Measurements on CuInSe2 (I-42d) find a thermal conductivity of 3.7 W/(m K) (298 K). Measurements on CuInSe2 (chalcopyrite, I-42d) find a thermal conductivity of 3.7 W/(m K) (300 K). Calculations on copper indium selenide (P3m1, #156) with PET-OMAD-S (machine-learned potential) yield a lowest zone-centre optic mode frequency (negative when imaginary) of 34.69 cm-1, an average lattice thermal conductivity at 300 K of 3.791 W/m-K, a lattice contribution to the thermal conductivity normal to the c axis at 300 K of 4.293 W/m-K, a lattice thermal conductivity κL along c at 300 K of 2.787 W/m-K and a Tr(κL)/3 at 300 K with zero isotopic mass variance of 3.813 W/m-K. Calculations on GeHgSe₂ (R3m, #160) (fixed SnHgSe₂ cell) with rVV10 yield a lowest zone-centre optic mode frequency (negative when imaginary) of 21.89 cm-1. With DFT-PBEsol, we obtain for Mo3Ir (Pm-3n) (+2% uniaxial strain along [111], other dimensions held) a lowest zone-centre optic mode frequency (negative when imaginary) of 83.24 cm-1. With DFT-PBEsol, we obtain for Mg₃Zn₄O₇ (R3m, #160) a lowest zone-centre optic mode frequency (negative when imaginary) of 45.61 cm-1. With DFT-PBEsol, we obtain for InAlGa₂Sb₃As (Pm, #6) a lowest zone-centre optic mode frequency (negative when imaginary) of 28.15 cm-1. With PET-OMat-S (machine-learned potential), we obtain for ScNiCuZn (F4̄3m, #216) a lowest zone-centre optic mode frequency (negative when imaginary) of 106.5 cm-1. Calculations on zinc orthogermanate (Imma, #74) with DFT-PBEsol yield a lowest zone-centre optic mode frequency (negative when imaginary) of 89.34 cm-1. With MACE-MPA-0 (machine-learned potential), we obtain for MnInNO (Pmc2₁, #26) (remark: not the ground state) a lowest zone-centre optic mode frequency (negative when imaginary) of 69.92 cm-1. Calculations on Al₂InGaAsSb₃ (Amm2, #38) with vdW-DF2 yield a lowest zone-centre optic mode frequency (negative when imaginary) of 36.28 cm-1. With DFT-HSE06, we obtain for Au₂As (Fm3̄m, #225) a lowest zone-centre optic mode frequency (negative when imaginary) of 70.38 cm-1. As measured, NaBiTi2O6 (alloy, R3c) has a refractive index of 2.321 (film, transmission fringes). With r2SCAN+D3(BJ)-ATM, we obtain for BNT (Imm2, #44) a lowest zone-centre optic mode frequency (negative when imaginary) of -69.09 cm-1, a mean electronic dielectric constant ε∞ of 6.434 and a directionally averaged long-wavelength refractive index of 2.537. With PET-OMat-S (machine-learned potential), we obtain for Sc₂GeTe (R3̄m, #166) a lowest zone-centre optic mode frequency (negative when imaginary) of 116.5 cm-1. Experimentally, ZnSiO3 (amorphous) has a refractive index of 1.65 (at 589 nm). With DFT-PBEsol, we obtain for zinc metasilicate (R3c, #161) a lowest zone-centre optic mode frequency (negative when imaginary) of 104.2 cm-1, a mean electronic dielectric constant ε∞ of 4.064, a directionally averaged long-wavelength refractive index of 2.016 and a birefringence (ne − no) of -0.028. With DFT-r2SCAN, we obtain for lutetium sesquiselenide (P2₁/m, #11) a lowest zone-centre optic mode frequency (negative when imaginary) of 53.12 cm-1. With DFT-PBEsol, we obtain for MnRh₂Ga (Fm3̄m, #225) (-1.5% axial strain in the [001] direction) a lowest zone-centre optic mode frequency (negative when imaginary) of 187.6 cm-1. With DFT-r2SCAN, we obtain for TaMo₇ (P4/mmm, #123) a lowest zone-centre optic mode frequency (negative when imaginary) of 136.8 cm-1. With DFT-PBEsol, we obtain for ordered In₀.₇₅Al₀.₂₅P (Pm, #6) a lowest zone-centre optic mode frequency (negative when imaginary) of 51.19 cm-1. With DFT-r2SCAN, we obtain for AuAgIn₄ (P4/mmm, #123) a lowest zone-centre optic mode frequency (negative when imaginary) of 52.45 cm-1. With PET-OMAD-S (machine-learned potential), we obtain for In₃Zn (Pm3̄m, #221) a lowest zone-centre optic mode frequency (negative when imaginary) of 44.21 cm-1. Calculations on tetradymite (Bi₂Te₂S) (R3̄m, #166) with rVV10 yield a lowest zone-centre optic mode frequency (negative when imaginary) of 35.47 cm-1. Calculations on BaLaCu₂Bi₂ (P3̄m1, #164) with DFT-r2SCAN yield a lowest zone-centre optic mode frequency (negative when imaginary) of 56.64 cm-1. With DFT-r2SCAN, we obtain for Y₂NiAg (Amm2, #38) (fixed Y₂PtAg cell) a lowest zone-centre optic mode frequency (negative when imaginary) of 89.24 cm-1. With rVV10, we obtain for In2BiSbSe4Te2 (Cm) a lowest zone-centre optic mode frequency (negative when imaginary) of 34.50 cm-1. Calculations on Cr₄Ru (I4/m, #87) with DFT-HSE06 yield a lowest zone-centre optic mode frequency (negative when imaginary) of 175.8 cm-1. Measurements on ZrO2 (tetragonal, P42/nmc) find a refractive index of 2.05 (film, visible region, approximate). Measurements on unstrained ZrO2 (tetragonal, P42/nmc) find an electronic permittivity of 4.9 (average over directions). With DFT-PBEsol, we obtain for zirconium(IV) oxide (P4₂/nmc, #137) (under +3% shear between [100] and [001]) a lowest zone-centre optic mode frequency (negative when imaginary) of 118.0 cm-1, a mean electronic dielectric constant ε∞ of 5.580 and a directionally averaged long-wavelength refractive index of 2.362. With MACE-MPA-0 (machine-learned potential), we obtain for Zr₅W (C2/m, #12) a lowest zone-centre optic mode frequency (negative when imaginary) of 54.52 cm-1. With HSE06+D3(BJ), we obtain for LiHgBr₃ (C2/m, #12) ((001) biaxial strain, ε = +0.5%) a lowest zone-centre optic mode frequency (negative when imaginary) of 16.28 cm-1. Calculations on MgScPt (Cmcm) (-4.5% biaxial strain in the (001) plane) with DFT-HSE06 yield a lowest zone-centre optic mode frequency (negative when imaginary) of 54.73 cm-1. Calculations on ordered Sn₀.₅Si₀.₅C₃ (P3m1, #156) with DFT-r2SCAN yield a lowest zone-centre optic mode frequency (negative when imaginary) of 102.1 cm-1. With DFT-r2SCAN, we obtain for SrAgGaGe₂ (I4̄m2, #119) a lowest zone-centre optic mode frequency (negative when imaginary) of -53.13 cm-1. With PET-OMat-S (machine-learned potential), we obtain for AlNb₂Ru₃ (P4/mmm, #123) a lowest zone-centre optic mode frequency (negative when imaginary) of 97.23 cm-1. Calculations on RbAgF₅ (C2/m, #12) with DFT-PBEsol yield a lowest zone-centre optic mode frequency (negative when imaginary) of 60.97 cm-1.